## Au2CuIn [Fm-3m]
GGA-PBEsol results
density of states within about 0.2 eV of the Fermi energy: 0.263 states/eV per atom
average electron speed at the Fermi level: 13.31 10⁵ m/s
ΔE (vs. Pmmn phase): 25.91 meV per atom

## Pd3SeS5 [R3], +1% biaxial strain in the (0001) plane
HSE06+D3(BJ) results
density of states within about 0.2 eV of the Fermi energy: 0.205 states/eV per atom

## YbPd₂Pt [P4/mmm, No. 123]
GGA-PBEsol results
density of states within about 0.2 eV of the Fermi energy: 0.953 states/eV per atom
average electron speed at the Fermi level: 3.448 10⁵ m/s
VRH shear modulus G: 60.07 GPa
isotropic Young's modulus in the Voigt–Reuss–Hill (VRH) scheme: 159.4 GPa
single-crystal elastic constant C11: 206.4 GPa
single-crystal elastic constant C12: 121.3 GPa

## RbTlZn₂Bi₂ [P3̄m1, No. 164]
LDA results
density of states within about 0.2 eV of the Fermi energy: 0.105 states/eV per atom

## 1T-NbSe2 [P-3m1], +2.4% uniaxial strain along [1-100]
r²SCAN+rVV10+SOC results
density of states within about 0.2 eV of the Fermi energy: 0.625 states/eV per atom
average electron speed at the Fermi level: 4.350 10⁵ m/s

## TiPdNiGa [F-43m]
AM05 results
density of states within about 0.2 eV of the Fermi energy: 0.815 states/eV per atom
average electron speed at the Fermi level: 2.843 10⁵ m/s

## TaCo [Cmcm, No. 63]
r²SCAN+rVV10 results
density of states within about 0.2 eV of the Fermi energy: 0.421 states/eV per atom
average electron speed at the Fermi level: 2.985 10⁵ m/s

## TiCo₂Sn [P4/mmm, No. 123], biaxial ε∥ = +1%, (001) plane
GGA-PBEsol results
density of states within about 0.2 eV of the Fermi energy: 0.754 states/eV per atom
average electron speed at the Fermi level: 1.935 10⁵ m/s
near-EF spin polarization: -31.10 %
maximum local spin moment: 0.769 μ_B
ΔE vs. the undeformed cell: 2.604 meV per atom
mean in-plane stress (negative in compression): 2.926 GPa
measured: unstrained TiCo2Sn (Fm-3m): ordered moment 1.03 μB (for Co, Moment per Co)

## V₄Pd [Fmmm, No. 69], under an applied pressure of 8 GPa
mBEEF results
density of states within about 0.2 eV of the Fermi energy: 1.176 states/eV per atom

## Pt5Sn2 [P4/mmm], +1% uniaxial strain along [110]
r²SCAN results
density of states within about 0.2 eV of the Fermi energy: 0.197 states/eV per atom
ΔE vs. the undeformed cell: 1.096 meV per atom
uniaxial stress (tension positive): 1.815 GPa

## Fe₆SiN₂ [P3̄1m, No. 162], under an applied pressure of 15 GPa
vdW-DF-cx results
density of states within about 0.2 eV of the Fermi energy: 0.973 states/eV per atom
near-EF spin polarization: -35.73 %
maximum local spin moment: 1.245 μ_B

## Hf₃VC₃N [Cm, No. 8], in the unit cell of Ti₃VC₃N
HSE results
density of states within about 0.2 eV of the Fermi energy: 0.144 states/eV per atom

## MoOs₃ [Pmmn, No. 59], biaxial ε∥ = +1.5%, (100) plane
rev-vdW-DF2 results
density of states within about 0.2 eV of the Fermi energy: 0.785 states/eV per atom
ΔE vs. the undeformed cell: 13.90 meV per atom
mean in-plane stress (negative in compression): 10.01 GPa

## Zr₅WZn₂ [I4/mmm, No. 139], biaxial ε∥ = -2%, (110) plane
HSE results
density of states within about 0.2 eV of the Fermi energy: 0.860 states/eV per atom

## Cd₄PbTe₅ [R3̄m, No. 166], under an applied pressure of 4.5 GPa
HSE results
remark: doubtful
density of states within about 0.2 eV of the Fermi energy: 0.142 states/eV per atom

## Ag₃Sn [Fm3̄m, No. 225], in the unit cell of Pd₃Sn
GGA-PBEsol results
density of states within about 0.2 eV of the Fermi energy: 0.203 states/eV per atom
average electron speed at the Fermi level: 12.82 10⁵ m/s
single-crystal elastic constant C11: 209.1 GPa
single-crystal elastic constant C12: 213.1 GPa
single-crystal elastic constant C44: 100.1 GPa